Calculated properties

Compound  Symmetry  experiment  Theory  Remark  Atomic volume [Å³ per atom]
FePtMn6  P-6m2  -  DFT-PBEsol  -  10.9
Sr2UNiO6  Fm-3m, No. 225  -  TM  -  13.6
TiNb2CN2  I4/mmm  -  MACE-MPA-0 (machine-learned potential)  -  10.7
Ti4WGe3  I4/mcm, No. 140  -  PET-OMAD-S (machine-learned potential)  -  15.3
Ta2C (ditantalum carbide)  Pnma, No. 62  Ta2C (P-3m1): volume 13.77 Å³/atom (293 K, diffraction)  DFT-PBEsol  -  13.6
Ba2CoNaN  P4/mmm, No. 123  -  SevenNet-0 (machine-learned potential)  -  26.3
PbSnSSe  P21/m, No. 11  -  DFT-PBEsol  -  25.9
TaVW4  P4/mmm, No. 123  -  MACE-MPA-0 (machine-learned potential)  -  16.0
Ba2SrFeO6  I4/m  -  DFT-r2SCAN  doubtful  15.0
Cs2KRbAs6  Fmm2  -  DFT (LDA)  -  33.6
Sc2Pt5Zn  Pbam, No. 55  -  DFT-r2SCAN  -  15.6
LiFeN  Pmn21  -  MACE-MPA-0 (machine-learned potential)  -  10.0